First-principles data

According to LDA, Mn5PtNi4 in P4/mmm (remark: doubtful: it includes the strain energy of another functional's geometry) has a formation energy of 0.2 eV/atom.
At the LDA level, In₂SbBi in P4mm shows a density of states within about 0.2 eV of the Fermi level of 0.290 states/eV per atom and a mean Fermi velocity of 6.431 10⁵ m/s.
At the PBE+U level, Mn7CdO12 in Im-3 shows a volume of 11 Å³/atom.
According to PBE, PbAs₂O₆ in P3̄1m has a formation energy of -1.3 eV/atom.
At the PET-OMat-S (machine-learned potential) level, Pd4GeSi3 in Pm shows a bulk modulus of 137 GPa.
At the PBE level, BaLa₃P₃S in P6̄m2 shows a volume of 34 Å³/atom.
According to PBEsol, the Fe-Ru-Ni compound Fe₂Ru₃Ni₃ in Pmmm (+2.4% uniaxial strain along [010]) has a longest distance from Ni to its first shell of neighbours of 2.611 Å and a mean transverse strain of -0.834 %.
At the PET-MAD-S 1.6 (machine-learned potential) level, InAs in P63/mmc shows an elastic Debye temperature of 170.4 K. Experimentally, InAs (zinc blende, F-43m) has a Debye temperature of 247 K.
At the PBEsol level, platinum bismuth antimonide (PtBiSb) in R3 shows a volume of 24 Å³/atom.
According to PBE+D3, Na₇LiB₄O₁₀ in P1 (remark: doubtful: it includes the strain energy of another functional's geometry) has a formation energy of -2.2 eV/atom.
According to SCAN, manganese gold nickel antimonide (Mn₂AuNiSb₂) in P6̄2m has a volume of 19 Å³/atom.
At the MACE-MPA-0 (machine-learned potential) level, a two-dimensional crystal of gallium monotelluride (on the lattice of GaSe) shows a lowest optical phonon at the zone centre (negative if imaginary) of 45.29 cm⁻¹.
At the SevenNet-l3i5 (machine-learned potential) level, CSi2O6 in C222 shows a volume of 12 Å³/atom.
At the LDA level, tantalum titanium silicide (TaTi₃Si₄) in Pmmm shows a longest distance from Ta to its first shell of neighbours of 2.855 Å.
According to PET-OMat-S (machine-learned potential), lithium indium phosphide (Li₅InP) in P4/mmm has a shear modulus (Hill average) of 14.33 GPa, a Young's modulus (Hill average) of 36.20 GPa, an elastic constant C11 of 49.36 GPa, an elastic constant C12 of 19.32 GPa, an elastic constant C13 of 19.11 GPa and an elastic constant C33 of 26.61 GPa.
According to PBEsol, bct elemental tin in I4/mmm (-1.2% uniaxial strain along [100]) has a density of states within about 0.2 eV of the Fermi level of 0.540 states/eV per atom, a mean Fermi velocity of 15.06 10⁵ m/s, an energy relative to the unstrained cell of 0.495 meV/atom and a uniaxial stress, positive in tension of -0.403 GPa.
At the revPBE level, Sc2Ru3Cu3C2 in P4mm (remark: doubtful: it includes the strain energy of another functional's geometry) shows a formation energy of -0.1 eV/atom.
According to HSE06@PBE, rhombohedral germanium(II) selenide in R3m (remark: doubtful: the step to a band edge, which was taken from another method's bands, may not hold here) has a calculated band gap of 0.2 eV. In experiments on GeSe (orthorhombic, Pnma), the band gap is 1.14 eV (single crystal).
According to optB88-vdW, barium titanium tin oxide (Ba₂TiSnO₆) in Amm2 (+2.4% uniaxial strain along [100], other dimensions held) has an energy relative to the unstrained cell of 5.990 meV/atom and a uniaxial stress, positive in tension of 5.429 GPa.
According to PBE+rVV10L, zirconium nitride (Zr₃N) in R3̄c (-2.25% biaxial strain in the (0001) plane, other dimensions held) (remark: doubtful: it includes the strain energy of another functional's geometry) has an energy relative to the unstrained cell of 37.18 meV/atom.
At the Stillinger-Weber (force field) level, CdZnSSe in P3m1 shows a volume of 24 Å³/atom.
According to GW (G0W0@PBE), Al₂AsP in P3m1 (+1.5% biaxial strain in the (10-10) plane) has a calculated band gap of 2.1 eV.
According to PET-OMAD-S (machine-learned potential), hafnium niobium nitride (HfNb₄N₅) in I4/m has an elastic constant C44 of 88.00 GPa.
At the PET-MAD-S 1.6 (machine-learned potential) level, magnesium zinc selenide (MgZnSe₂) in P4̄m2 (+1% biaxial strain in the (100) plane, other dimensions held) shows a lowest optical phonon at the zone centre (negative if imaginary) of 80.37 cm⁻¹.
According to RPBE, ZrSi₂O₆ in C2 (+2% uniaxial strain along [100], other dimensions held) (remark: doubtful) has an electron effective mass of 1.28 m_e.
At the PBE level, LuTiSeO₆ in P312 shows a volume of 12 Å³/atom.
According to TPSS, Hg₂STe in R3m has a density of states within about 0.2 eV of the Fermi level of 0.057 states/eV per atom.
At the r2SCAN level, indium gallium antimonide (In₄GaSb₅) in Imm2 (-1.2% uniaxial strain along [001]) shows a volume of 34 Å³/atom.
At the PBE+D3(BJ) level, SbSI in Pnma shows a lattice constant a of 8.430 Å, a lattice constant b of 4.057 Å, a lattice constant c of 10.09 Å, a density of 5.402 g/cm³, a mean distance to the nearest neighbour of 2.709 Å and a shortest distance from I to its first shell of neighbours of 3.120 Å. When SbSI (Pnma) is measured, a = 8.533, b = 4.104, c = 10.142 Å (powder, 300 K, synchrotron XRD, on the paper's own axes) and the density is 5.33 g/cm³ (308 K, X-ray).
According to PBE, the Co-Ru-Al compound CoRuAl₂ in P4/mmm (-1.5% uniaxial strain along [001]) has a density of states within about 0.2 eV of the Fermi level of 0.601 states/eV per atom, a mean Fermi velocity of 3.674 10⁵ m/s, an energy relative to the unstrained cell of 2.281 meV/atom and a uniaxial stress, positive in tension of -3.826 GPa.
At the r2SCAN level, the Y-Cu-Ag-Mg compound Y₃CuAg₂Mg₃ in Amm2 shows a density of 5.021 g/cm³, a mean distance to the nearest neighbour of 2.856 Å, a lattice constant a of 4.779 Å, a lattice constant b of 12.69 Å, a lattice constant c of 6.753 Å and a mean distance from the Cu site to its 8 nearest neighbours of 2.843 Å.
According to HSE06@PBE, GeSi₃ in P2/m (+2.4% biaxial strain in the (001) plane) (remark: doubtful: the step to a band edge, which was taken from another method's bands, may not hold here) has a calculated smallest direct gap of 0.465 eV.